Simulation summary

YCd₂SbO₆ in No. 146
functional: a calculation of effective masses (r2SCAN on HSE06's structure, without spin-orbit coupling)
⟨m_h*⟩: 5.10 m_0
electron density-of-states effective mass: 0.30 m_0
m*_e along the lightest axis: 0.30 m_0
m*_e along the heaviest axis: 0.31 m_0
energy of the next band above the CBM at the same k-point, relative to the CBM: 3.74 eV
hole DOS mass: 13.71 m_0

BaPbS2 in R-3m
functional: r2SCAN+rVV10, averaged at 300 K
⟨m_h*⟩: 0.70 m_0

zirconium(IV) selenide in No. 164
functional: a calculation of effective masses (r2SCAN on HSE06+D3's structure, without spin-orbit coupling)
⟨m_h*⟩: 0.39 m_0
electron density-of-states effective mass: 1.42 m_0
m*_e along the lightest axis: 0.39 m_0
m*_e along the heaviest axis: 1.00 m_0
energy of the next band above the CBM at the same k-point, relative to the CBM: 2.53 eV
hole DOS mass: 0.74 m_0

strontium metaantimonate in No. 155
functional: a calculation of effective masses (r2SCAN on HSE06's structure, without spin-orbit coupling)
⟨m_h*⟩: 2.07 m_0
electron density-of-states effective mass: 0.46 m_0
m*_e along the lightest axis: 0.37 m_0
m*_e along the heaviest axis: 0.50 m_0
energy of the next band above the CBM at the same k-point, relative to the CBM: 5.00 eV
hole DOS mass: 6.70 m_0

zinc-blende cadmium(II) telluride
functional: r2SCAN, averaged at 300 K
⟨m_h*⟩: 0.596 m_0
experimental value: hole mass = 0.72 m_e

Mg₅GeSb₂ in No. 166
functional: r2SCAN+rVV10, averaged at 300 K
⟨m_h*⟩: 0.30 m_0

Cs₃AuCN₂ in No. 47
functional: r2SCAN+rVV10, averaged at 300 K
⟨m_h*⟩: 7.68 m_0

InGeTe₃ in No. 148
functional: a calculation of effective masses (r2SCAN on HSE06's structure, without spin-orbit coupling)
⟨m_h*⟩: 0.778 m_0
electron density-of-states effective mass: 0.15 m_0
m*_e along the lightest axis: 0.11 m_0
m*_e along the heaviest axis: 0.325 m_0
energy of the next band above the CBM at the same k-point, relative to the CBM: 0.51 eV
hole DOS mass: 4.082 m_0

ScTeBr in No. 59
functional: r2SCAN+D4, averaged at 300 K
⟨m_h*⟩: 0.41 m_0

HfSb₂S₅ in No. 12
functional: r2SCAN+rVV10, averaged at 300 K
⟨m_h*⟩: 1.11 m_0

SrMgH₄ in No. 36
functional: r2SCAN+rVV10, averaged at 300 K
⟨m_h*⟩: 0.89 m_0

Ba₄TiSn₃O₁₂ in No. 229
functional: a calculation of effective masses (r2SCAN on HSE06's structure, without spin-orbit coupling)
⟨m_h*⟩: 2.08 m_0
electron density-of-states effective mass: 0.35 m_0
m*_e along the lightest axis: 0.36 m_0
m*_e along the heaviest axis: 0.36 m_0
energy of the next band above the CBM at the same k-point, relative to the CBM: 0.57 eV
hole DOS mass: 5.91 m_0

hexagonal dilithium peroxide in No. 194
functional: r2SCAN, averaged at 300 K
⟨m_h*⟩: 3.78 m_0

InPS4 in I-4
functional: r2SCAN, averaged at 300 K
⟨m_h*⟩: 1.06 m_0

ordered Cd₀.₅Zn₀.₅SiAs₂ in No. 82
functional: a calculation of effective masses (r2SCAN on HSE06's structure, without spin-orbit coupling)
⟨m_h*⟩: 0.41 m_0
electron density-of-states effective mass: 0.10 m_0
m*_e along the lightest axis: 0.11 m_0
m*_e along the heaviest axis: 0.11 m_0
energy of the next band above the CBM at the same k-point, relative to the CBM: 0.28 eV
hole DOS mass: 0.53 m_0

FeCr₂Se₄ in No. 12
functional: r2SCAN, averaged at 300 K
⟨m_h*⟩: 1.45 m_0

In3P2SCl in Pmn21
functional: r2SCAN+rVV10, averaged at 300 K
⟨m_h*⟩: 0.36 m_0

zinc selenogallate in No. 111
functional: r2SCAN+rVV10, averaged at 300 K
⟨m_h*⟩: 0.71 m_0

LuZnGaO4 in P2/m
functional: r2SCAN, averaged at 300 K
⟨m_h*⟩: 2.45 m_0

Sn₂TeCl₂ in No. 166
functional: r2SCAN+rVV10, averaged at 300 K
⟨m_h*⟩: 0.85 m_0

strontium orthogermanate in No. 14
functional: r2SCAN, averaged at 300 K
⟨m_h*⟩: 11.83 m_0

molybdenum(IV) selenide in No. 194
functional: a calculation of effective masses (r2SCAN on HSE06+D3's structure, without spin-orbit coupling)
⟨m_h*⟩: 0.83 m_0
electron density-of-states effective mass: 1.65 m_0
m*_e along the lightest axis: 0.45 m_0
m*_e along the heaviest axis: 0.54 m_0
energy of the next band above the CBM at the same k-point, relative to the CBM: 1.07 eV
hole DOS mass: 0.87 m_0
experimental value: MoSe2 (P63/mmc): hole mass = 0.6 m_e (monolayer, 80 K, micro-ARPES), electron mass = 0.8 m_e (monolayer)

palladium(II) oxide chloride in No. 141
functional: a calculation of effective masses (r2SCAN on HSE06's structure, without spin-orbit coupling)
⟨m_h*⟩: 1.84 m_0
electron density-of-states effective mass: 4.68 m_0
m*_e along the lightest axis: 0.96 m_0
m*_e along the heaviest axis: 2.95 m_0
energy of the next band above the CBM at the same k-point, relative to the CBM: 0.85 eV
hole DOS mass: 2.92 m_0

Cs₂IrTlH₆ in No. 225
functional: a calculation of effective masses (r2SCAN on HSE06's structure, without spin-orbit coupling)
⟨m_h*⟩: 16.11 m_0
electron density-of-states effective mass: 7.75 m_0
m*_e along the lightest axis: 0.54 m_0
m*_e along the heaviest axis: 0.54 m_0
energy of the next band above the CBM at the same k-point, relative to the CBM: 0.00 eV
hole DOS mass: 23.39 m_0

PtS in P42/m
functional: r2SCAN+D4, averaged at 300 K
⟨m_h*⟩: 0.99 m_0

B1 barium monotelluride
functional: r2SCAN+rVV10, averaged at 300 K
⟨m_h*⟩: 0.64 m_0

Ba2SnTeO6 in Fm-3m
functional: r2SCAN+rVV10, averaged at 300 K
⟨m_h*⟩: 0.65 m_0

Aurivillius-phase strontium bismuth tantalum oxide in No. 36
functional: r2SCAN, averaged at 300 K
⟨m_h*⟩: 3.87 m_0

Ba₂BiScO₆ in No. 225
functional: a calculation of effective masses (r2SCAN on HSE06's structure, without spin-orbit coupling)
⟨m_h*⟩: 2.02 m_0
electron density-of-states effective mass: 1.15 m_0
m*_e along the lightest axis: 0.56 m_0
m*_e along the heaviest axis: 0.56 m_0
energy of the next band above the CBM at the same k-point, relative to the CBM: 3.07 eV
hole DOS mass: 6.75 m_0

Mg₂GaTaO₆ in No. 146
functional: r2SCAN, averaged at 300 K
⟨m_h*⟩: 2.46 m_0

CdTaSbO6 in P312
functional: a calculation of effective masses (r2SCAN on HSE06's structure, without spin-orbit coupling)
⟨m_h*⟩: 2.54 m_0
electron density-of-states effective mass: 0.43 m_0
m*_e along the lightest axis: 0.35 m_0
m*_e along the heaviest axis: 0.70 m_0
energy of the next band above the CBM at the same k-point, relative to the CBM: 1.68 eV
hole DOS mass: 5.16 m_0

CuAuI₂ in No. 122
functional: r2SCAN+rVV10, averaged at 300 K
⟨m_h*⟩: 0.73 m_0